Calculated properties

| Formula | Symmetry | Case | Theory | Remark | Result | expt. |
|---|---|---|---|---|---|---|
| B11 TiCu | - | (110)-oriented surface, 8.8 Å thick film | GGA-PBE | - | surface energy 1.81 J/m2 | - |
| β-LiAl | Fd-3m | Cu substituting for Li, 1 in 16 | GGA-PBE | - | ΔE_sub 0.37 eV | - |
| Sr₂HfZrO₆ | R3m | - | SevenNet-0 (machine-learned potential) | - | highest zone-center phonon frequency of the computed cell 828.2 1/cm | - |
| InGaTe2 | P-6m2 | neutral Ga-on-Te antisite (next to 3 In), 32-atom cell | PBE+D4 | doubtful | total spin moment per cell 0.335 μB; highest spin magnetic moment among all atomic sites 0.028 μB | - |
| Sb₂SeTe₂ | P2₁/m | - | PET-MAD-S 1.6 (machine-learned potential) | - | bulk modulus B_0 19 GPa | Sb2SeTe2 (R-3m): bulk modulus 44 GPa (powder, high-pressure X-ray diffraction) |
| ZrTiGe₂Si₂ | C2 | (100)-oriented surface, 4.4 Å thick film | r²SCAN | - | work function Φ 4.06 eV | - |
| Sc₃GaO₆ | R3 | - | MACE-MPA-0+D3(BJ) (machine-learned potential) | - | mixing enthalpy with respect to R3̄ Ga₂O₃ and R3̄ Sc₂O₃ 20.14 meV atom⁻¹ | - |
| TiRu₂Cu | P4/mmm | (110)-oriented surface, 4.3 Å thick film | PW91 | - | calculated energy gap 0.00 eV | - |
| H2CoO2 | C2/m | - | rVV10 | - | highest spin magnetic moment among all atomic sites 2.490 μB | - |
| Ga₃AlO₆ | R3 | - | PW91 | - | calculated largest eigenvalue gap in the neighborhood of the Fermi level 3.023 eV; calculated highest occupied to lowest unoccupied eigenvalue gap 3.023 eV | Al0.5Ga1.5O3 (alloy, monoclinic beta, C2/m): band gap 5.15 eV (film, XPS energy loss onset) |
| MgCdZn₂O₄ | Cm | - | HSE06@PBE | - | calculated minimum direct band gap 2.331 eV | - |
| LiAg₂Cd | Fm3̄m | (110)-oriented surface, 9.1 Å thick film | r²SCAN+D4 | doubtful | density of states within about 0.2 eV of the Fermi energy 0.391 states/eV per atom | - |